## CH3C(CH)CC(CH)CH3 on Ru(10-11)
r2SCAN+rVV10//rev-vdW-DF2 results
remark: the same calculation in rev-vdW-DF2 missed its lab check
formation energy (against CH4(g) and H2(g)): 4.89 eV

## H–Si(100)-2×1 (two H per dimer, one on each Si), ordered monolayer of the alkyne C20H38 (Si-H* + R-C≡CH → Si-CH=CHR*, R = octadecyl), 3.38 molecules per nm², 2 per cell
BEEF-vdW on rev-vdW-DF2 geometries results
remark: this kind of calculation missed its lab check; such changes were mostly too negative
change in work function on coating (the step in the vacuum level, with no band bending): -0.87 eV

## Si-O bond breaking by HF2⁻ in the water-solvated Si(CH3)2F-OSiH3 cluster model of a low-permittivity organosilicate, 3 further explicit waters, etchant at 1 mol/L, associative path
PBE0-D3(BJ)/SMD//B3LYP-D4 results
remark: this method missed its lab check
Gibbs energy barrier at 25 °C (largest rise from the reactants or any minimum reached first): 66.6 kJ/mol
log10 of the Eyring rate per bond in s⁻¹ (25 °C, 1 mol/L of etchant): 1.1

## InGaZnO4 (indium gallium zinc oxide) [P2/m, no. 10], (Al(Ga) + F(i)) complex, Ga and Zn ordered in rows, charge 0, spin 1/2, about C1 symmetry, nucleus: Ga with 4 O at 1.83 to 1.87 Å, 1.83 Å from the atom with the most spin
DFT-HSE06 results
quadrupole coupling eQVzz/h of ⁶⁹Ga: -16.2 MHz
field-gradient asymmetry η: 0.55
net spin on the atom (in its Voronoi cell): -0.009 electrons
net s spin on the atom (in its PAW sphere): -0.005 electrons
net p spin on the atom (in its PAW sphere): -0.009 electrons
net d spin on the atom (in its PAW sphere): 0.002 electrons

## gas-phase reaction B(NHMe)3 → BH(NHMe)2 + HN=CH2
ωB97M(2)//PBE0-D3(BJ) results
remark: not checked against measurements
reaction enthalpy at 298 K: 174.8 kJ/mol

## H interstitial close to the Si(001)/Si3N4 interface, 8.5 Å into the Si from interface 1, bonded to 2 Si at charge +1, bonded to 1 Si at charge -1
DFT-HSE06 results
remark: one site in one model; this method missed its lab check
effective correlation energy U (charge 0): -0.21 eV

## reaction AlCpCl* → Al(Cp)* + Cl* on Al-terminated Al3Ta(110)
harmonic transition-state theory on rev-vdW-DF2 results
remark: this method missed its lab check on barriers
log10 of the forward rate constant in s⁻¹ (200 °C): 9.0
log10 of the forward rate constant in s⁻¹ (300 °C): 9.6
log10 of the forward rate constant in s⁻¹ (400 °C): 10.0
log10 of the backward rate constant in s⁻¹ (300 °C, per site at unit coverages): 12.7

## Li/In co-substituted wurtzite ZnO with cation-site fractions of 8.33% Li and 8.33% In, stress-free, one quasi-random Zn40Li4In4O48 cell, single domain
DFT-r2SCAN results
remark: not checked against measurements
elastic constant C11: 187 GPa
elastic constant C12: 113 GPa
elastic constant C13: 94 GPa
elastic constant C33: 166 GPa
elastic constant C44: 36 GPa

## CuAu-ordered Ga0.5Al0.5As [P-4m2, no. 115], point defect Pt(Ga), an ordered alloy
r2SCAN with HSE06 band edges results
remark: spin-orbit coupling matters here, and is left out; less sure for a partly filled d or f shell
transition level above valence band (+1/0): 0.45 eV
transition level below conduction band (+1/0): 1.40 eV
transition level above valence band (0/-1): 0.88 eV
transition level below conduction band (0/-1): 0.96 eV
transition level above valence band (-1/-2): 1.52 eV
transition level below conduction band (-1/-2): 0.32 eV

## HfF4(100) with one added HfF4 unit, ligand transfer F* + TiCl4 → Cl* + TiFCl3, which hands Cl to the added Hf atom (originally bonded to 6 F), 1.52 nm² cell
rev-vdW-DF2//r2SCAN+rVV10 results
remark: not checked against measurements
adsorption energy before reaction (negative if bound): -0.72 eV
reaction energy (from the separated reactants to the separated products): 0.07 eV
reaction energy (from the separated reactants to the adsorbed products, before desorption): -0.70 eV
desorption energy of the gaseous product: 0.78 eV

## pristine In0.5Ga0.5As(110), etch step HF(g) → F (on 1 In) + H (on 1 As) (HF splitting its H-F bond, starting over In and As), 1.46 nm² cell
transition-state theory on HSE06-D3(BJ)//r2SCAN+rVV10 results
remark: not checked against measurements; the alloy is an ordered stand-in
log10 of the rate of crossing the barrier in s⁻¹ (from the gas at 1 Torr, per free site, 250 °C): 4.6
log10 of the rate of crossing the barrier in s⁻¹ (from the gas at 1 Torr, per free site, 600 °C): 4.0
log10 of the rate constant of crossing the barrier in s⁻¹ (from the adsorbed state, 25 °C): 6.5
log10 of the rate constant of crossing the barrier in s⁻¹ (from the adsorbed state, 250 °C): 9.0
log10 of the rate constant of crossing the barrier in s⁻¹ (from the adsorbed state, 600 °C): 10.4

## SiC (carborundum) [P63mc, no. 186], triple Shockley fault with the (9,3) stacking sequence in Zhdanov's notation on (0001), 6H polytype, Zhdanov numbers counted towards the Si face
LDA on r2SCAN geometries results
remark: not checked against measurements
fault energy: 27.2 mJ/m²

## hydroxylated α-Al2O3(0001) surface with 15.3 bridging OH groups per nm², F atom (in a molecule with no bond to the surface; bonded to C; one of 6 alike) of intact adsorbed hexafluoroacetylacetone (enol), coverage 0.73 per nm²
r2SCAN ΔSCF on r2SCAN+rVV10 geometries results
remark: not checked against measurements; at best metastable, as a reacted form is lower
initial-state part of the F 1s shift (relative to F bonded to C in gaseous Hhfac, 1.34 Å from its heavy neighbour): -0.30 eV

## gaseous Mn(EtCp)2
PBE0-D3(BJ) results
remark: a ground state's spin is unsure
dipole moment: 0.92 D
HOMO energy: -5.17 eV
calculated HOMO-LUMO gap: 4.13 eV
zero-point energy: 741.3 kJ/mol
standard entropy at 298 K: 495 J/(mol K)
harmonic wavenumber of the strongest infrared band: 3126 cm-1

## Ga2O3 (amorphous), O atom (bonded to 3 Ga; 2.40 Å from the defect) at interstitial H (charge -1; as H on metal; nearest metals Ga at 1.5 Å, Ga at 2.9 Å, Ga at 2.9 Å, Ga at 3.0 Å and Ga at 3.3 Å)
LAK on r2SCAN geometries results
remark: such values missed their lab check; a learned potential made the glass; usually not the lowest form at this charge
quadrupole coupling C_Q of ¹⁷O: 5.52 MHz

## clean RuAl(110) surface, C atom (bonded to H and 2 C, and to Ru of the surface; one of 4 alike) of intact adsorbed CpH, coverage 1.00 per nm²
r2SCAN on r2SCAN+rVV10 geometries results
Bader charge of C (ground state): -0.08 e
Bader charge of C (with the core hole, counting its charge): -1.14 e
adsorbate's gain of Bader electrons with the core hole (which overstates the charge transfer): 0.81
range of the initial-state C 1s shifts over the like atoms (highest less lowest): 0.30 eV

## amorphous 4:2:3 indium-gallium-zinc oxide, Ga atom (bonded to 4 O; to 5 O without the defect; 2.82 Å from the defect) at an O vacancy holding one H (charge -1; as H on metal; the missing O was bonded to 3 In; nearest metals In at 1.7 Å, In at 2.1 Å, In at 2.3 Å, Ga at 3.0 Å and Zn at 3.1 Å)
LAK on r2SCAN geometries results
remark: such values missed their lab check; a learned potential made the glass; it may ionize in a larger cell; metals trap two of the electrons, and in HSE06 such forms are almost never as stable as charge +1; the sign means little, as η is near 1
quadrupole coupling C_Q of ⁷¹Ga: 11.9 MHz

## AlTa3C2 MAX phase
DFT-r2SCAN results
lattice constant a: 3.088 Å
lattice constant c: 19.188 Å
experiment: a = 3.09, c = 19.135 Å (293 K, diffraction)

## m-phase ZrO2 (P21/c) with a tin content of 12.5% of all cations, stress-free, one quasi-random Zr28Sn4O64 cell
DFT-r2SCAN results
remark: not checked against measurements
energy relative to the polar Pca21 phase: -39.1 meV per formula unit

## β-phase Si3N4 (0001) surface with areal densities of 6.0 NH2/nm² and 6.0 NH/nm², band of the rock of NH2 bonded to Si (one mode per cell) at the reacting site before the step N-H* + SiH3(NiPr2) → N-SiH3* + HNiPr2, 1.5 nm² cell
rev-vdW-DF2 results
remark: not checked against measurements; less sure, as it couples to atoms that were held
infrared intensity (per cell, field normal to the surface): 0.1 km/mol

## the gas-phase dissociative ionization e⁻ + HiPr-fmd → iPr-fmd + H⁺ + 2 e⁻, parent molecule: N,N'-diisopropylformamidine
PBE0-D3(BJ)//ωB97X-D3(BJ) results
thermochemical threshold energy at 0 K: 17.59 eV

## gaseous CH2CHO, name: vinoxy radical
CCSD(T)//ωB97X-D3(BJ) results
adiabatic electron affinity: 1.80 eV

## amorphous 1:1:2 indium-gallium-zinc oxide, O atom (bonded to 1 Ga and 2 Zn; 3.71 Å from the defect) at interstitial H (charge +1; as a hydroxyl; nearest metals Ga at 2.4 Å, Zn at 2.5 Å, Zn at 2.6 Å, Zn at 2.8 Å and Ga at 2.9 Å)
DFT-r2SCAN results
remark: not checked against measurements; a learned potential made the glass; without the cell's charged background, about 0.2 eV higher per unit of positive charge; with the core hole its sign may differ
initial-state O 1s binding-energy shift (relative to its element's mean in the defect-free film): 0.32 eV
initial-state O 1s binding-energy shift (relative to the same atom without the defect): 0.27 eV

## interstitial O at the coincidence interface of B20 CoSi(001) with O-terminated α-quartz SiO2(0001), most stable interstitial site, one solute atom per 1.54 nm², matched at 8:7 surface cells, rotated by 0°, SiO2 strained by 2.9% and 1.8%
DFT-r2SCAN results
remark: not checked against measurements; an idealized interface, with no sites tried inside the SiO2; the partner has distorted; may not be fully relaxed; the host has moments that may be an artifact; the interface was relaxed in a higher electronic state
segregation energy from an interstitial site in bulk CoSi (negative if bound): -4.14 eV

## Co (cobalt metal) [P63/mmc, no. 194], (01-18) surface, unreconstructed, vicinal to (0001)
r2SCAN+rVV10 on rescaled PBEsol geometries results
remark: not checked against measurements
surface energy: 2.81 J/m²
experiment: Co (phase not stated): mean surface energy 2.282 J/m² (high temperature, printed temperature unit doubtful)

## interstitial O in amorphous In-Ga-Zn oxide (In:Ga:Zn = 3:1:1), at a site where it rests at charge 0 as a peroxide ion, with O bonded to Ga at 1.97 Å, In at 2.19 Å, and O bonded to Zn at 2.01 Å, In at 2.20 Å, Fermi level at the conduction band minimum, against ½O2
HISS results
remark: a learned potential made the glass; not checked against measurements, and a related check on crystals missed; a single hole may be bound too weakly; one site in one model; a lower form of another sort isn't counted
formation energy (charge -1): 0.83 eV

## cyclo-CH2CH2CH2CH2CH2CH2CHCH/IrAl(110) (Al/Ir termination)
rev-vdW-DF2 results
remark: this method missed its lab check
adsorption energy (negative if bound): -1.60 eV
formation energy (against CH4(g) and H2(g)): 5.26 eV

## N dopant at the O site of amorphous In-Zn-O with cation ratio In:Zn = 1:3, at an O site originally bonded to Zn at 1.92 Å, Zn at 2.15 Å, In at 2.17 Å, In at 2.43 Å, Fermi level at the conduction band minimum, against ½N2 and ½O2
HISS results
remark: a learned potential made the glass; not checked against measurements, and a related check on crystals missed; one site in one model; includes a lasting rearrangement of the glass
formation energy (charge -1): 3.88 eV

## the gas-phase dissociative electron attachment e⁻ + MnCp2 → MnCp⁻ + Cp
PBE0-D3(BJ)//ωB97X-D3(BJ) results
remark: not checked against measurements; a ground state's spin is unsure
thermochemical threshold energy at 0 K: 1.98 eV

## the reaction AlCpI2* → AlCpI* + I* on Al/Co-terminated CoAl(110)
harmonic transition-state theory on rev-vdW-DF2 results
remark: this method missed its lab check on barriers; a bond is so stretched that an adsorbate may be little more than its pieces; close to its periodic image, so may depend on the cell's size; the barrier may be far too high, as the path may not begin at the reactant's lowest pose; no saddle was found on the path
log10 of the forward rate constant in s⁻¹ (200 °C): 8.3
log10 of the forward rate constant in s⁻¹ (300 °C): 9.3
log10 of the forward rate constant in s⁻¹ (400 °C): 9.9

## amorphous AlN, reaction Al-N + HF → Al-F + H-N of one molecule with one Al-N bond, at one 1.86 Å bond picked as typical, with the attacked Al bonded to 4 N, and the leaving N to 4 Al at angles of 84°, 112° and 136° to the bond
rev-vdW-DF2 on r2SCAN+rVV10 geometries results
remark: the same calculation in r2SCAN+rVV10 missed its lab check on reaction energies; a learned potential made the glass; other bonds change too; the search is unsure in glasses with a metal; the molecule falls apart with no barrier; the attacked bond doesn't fully break
reaction energy (from the free gas and the empty glass, negative if favourable): 0.24 eV

## clean TiN(100) surface, reaction [C6H5N]H* + TiCl4 → [C6H5N]TiCl3* + HCl at a full inhibitor layer of aniline (bound by aniline → C6H6N* + ½ H2; 4.5 per nm²), less one molecule per cell,, 1.78 nm² cell, gas at 10 Pa
transition-state theory on rev-vdW-DF2//r2SCAN+rVV10 results
remark: not checked against measurements; a lower path may exist; from a constrained structure, not a true saddle; the top may be a constrained point on the way into the layer; with estimated vibrations
log10 of the net rate per site in s⁻¹, ignoring competing reactions (150 °C): -16.3
log10 of the net rate per site in s⁻¹, ignoring competing reactions (250 °C): -10.6
log10 of the net rate per site in s⁻¹, ignoring competing reactions (350 °C): -6.7